First-principles data

PET-OMat-S (machine-learned potential) predicts that ordered Ta0.5Nb0.5P (space group C2) (C2 ordering) has a Voigt–Reuss–Hill shear modulus of 111.9 GPa, a VRH Young's modulus of 282.4 GPa, a highest phonon frequency at q = 0 for the cell used in the calculation of 394.9 cm⁻¹ and a total energy with respect to the Pc configuration with 38% unlike-atom pairs of 0.631 meV per atom.
DFT-PBEsol predicts that ordered Hf0.5Zr0.5O2 (space group Pmmn) (uniaxial strain ε = +3% along [010]) has an energy relative to the unstrained structure of 7.326 meV per atom and an applied uniaxial stress (σ > 0 for tension) of 6.952 GPa.
In the lab, In0.25Ga0.75N (alloy, P63mc) shows a band gap of 2.55 eV (film, 105 nm, 295 K, optical transmission). DFT-PBEsol predicts that ordered In0.25Ga0.75N (space group P3m1) has a calculated direct band gap of 0.310 eV.
DFT-PBEsol predicts that ScBe5 (space group P6/mmm) ((0001) plane strained biaxially by -1.5%) has a density of states within about 0.2 eV of the Fermi energy of 0.286 states/eV per atom.
DFT-PBEsol gives LiGaMo2O8 (space group P-1) (-3.6% biaxial strain in the (010) plane) (remark: without LO-TO splitting) a highest phonon wavenumber at q = 0 (without LO–TO splitting) of 984 cm⁻¹.
Measurements on unstrained Co5La (P6/mmm) find a volume of 14.96 Å³/atom (diffraction). CHGNet 0.3.0 (machine-learned potential) gives CaCu5-type Co5La ((0001) plane strained biaxially by +2%) a volume of 14.8 Å^3/atom.
Measurements on InN (wurtzite, P63mc) find a bulk modulus of 125.5 GPa (X-ray diffraction). GFN1-xTB (tight binding) predicts that cubic InN has a bulk modulus K of 78 GPa.
Experiment gives SnTe (Fm-3m) at ambient pressure a volume of 31.11 Å³/atom (diffraction). DFT-PBE gives rock-salt SnTe (space group Fm-3m) (at 1.5 GPa) a volume of 31.6 Å^3/atom.
DFT-PBEsol gives Al2Nb5C3 (space group R-3m) an enthalpy of formation of -0.63 eV/atom.
MACE-MPA-0 (machine-learned potential) predicts that Sb2InP3 (space group P-6m2) has a lowest zone-center optical phonon frequency (negative if imaginary) of 57.36 cm⁻¹.
DFT-PBE predicts that NbTaAgLiO6 (space group C2) has an effective mass of electrons of 1.20 m_e.
DFT (LDA) predicts that InPdY (space group F-43m) has a density of states within about 0.2 eV of the Fermi energy of 1.452 states/eV per atom and an average vF of 2.538 10⁵ m/s.
PET-OMAD-S+D3(BJ) (machine-learned potential) predicts that ordered AlSe0.75S0.25 (space group P3m1) has a bulk modulus K of 38 GPa.
DFT-PBEsol gives ZrPb2GeN4 (space group Cm) (under an applied pressure of 15 GPa) a maximum first-shell bond length around germanium of 1.842 angstrom and a volume change of -12.48 %.
rev-vdW-DF2 gives VSiCSn (space group P3m1) an enthalpy of formation of 0.73 eV/atom.
DFT-PBEsol predicts that AlZr2 (space group I4/mcm) has a volume of 20.4 Å^3/atom.
PBE+U predicts that Ni3O4 spinel has a density of states within about 0.4 eV of the Fermi energy of 0.552 states/eV per atom.
DFT-PBE gives Pt3NiSi4 (space group Pm) ((100) plane strained biaxially by +2%) a length of lattice vector a of 5.411 angstrom, a b of 3.641 angstrom, a unit cell dimension c of 6.067 angstrom, a ρ_calc of 10.51 g/cm³, a mean nearest-neighbour (NN) spacing of 2.406 angstrom and a shortest Ni–X distance (X in the first shell) of 2.390 angstrom.
DFT-PBEsol predicts that wurtzite CdS has a lowest zone-center optical phonon frequency (negative if imaginary) of 44.11 cm⁻¹.
DFT-PBE gives InGaS3 (space group C2/m) (-1% biaxial strain in the (100) plane) a volume of 22.6 Å^3/atom.
r²SCAN+D4 gives ordered In0.5Al0.5P (space group R3m) (under an applied pressure of 8 GPa) a volume of 20.9 Å^3/atom.
DFT-PBEsol gives LiLaTi2O6 (space group I-42m) (remark: without LO-TO splitting) a highest phonon wavenumber at q = 0 (without LO–TO splitting) of 823 cm⁻¹.
DFT-PBE predicts that ordered Cd0.25Zn0.75S0.5Te0.5 (space group Cmm2) (uniaxially strained by +1.5% along [001], zero transverse strain) has a reciprocal of the direction-averaged inverse hole effective mass of 0.198 m_e, an energy relative to the unstrained structure of 1.211 meV per atom and an applied uniaxial stress (σ > 0 for tension) of 0.996 GPa.
DFT-PBE predicts that Ti2NbZrO8 (space group C222) (+2.4% biaxial strain in (010), no Poisson relaxation) has an average in-plane normal stress (+ tensile, − compressive) of 9.047 GPa.
PW91 predicts that AlTlF4 (space group I4/mcm) ((110) plane strained biaxially by +1.5%) has a calculated band-gap energy of 4.13 eV.
DFT-PBEsol gives ScYN2 (space group P4/mmm) (remark: doubtful) a lowest zone-center optical phonon frequency (negative if imaginary) of -166.3 cm⁻¹.
DFT-PBEsol gives Ga2CdGeN4 (space group I-4) ((001) plane strained biaxially by +1.5%) a volume of 12.3 Å^3/atom.
In experiments on HgTe (zincblende, F-43m), the bulk modulus is 43 GPa. DFT-PBEsol gives rock salt HgTe (space group Fm-3m) a bulk modulus K of 60 GPa.
revPBE gives Fe4ScY (space group F-43m) a density of states within about 0.2 eV of the Fermi energy of 0.791 states/eV per atom, a spin polarization ratio near the Fermi energy of 13.23 % and a largest atomic spin magnetic moment of 1.705 μ_B.
DFT-PBEsol gives CsRbGe2Br6 (space group Pm) (on the lattice of CsRbGe2I6) (remark: without LO-TO splitting) a highest phonon wavenumber at q = 0 (without LO–TO splitting) of 223 cm⁻¹.
DFT-PBEsol gives FeMoCa2Si2 (space group P-4m2) an enthalpy of formation of -0.34 eV/atom.
DFT-PBEsol gives RuIrNiSi6 (space group Imm2) an enthalpy of formation of -0.47 eV/atom.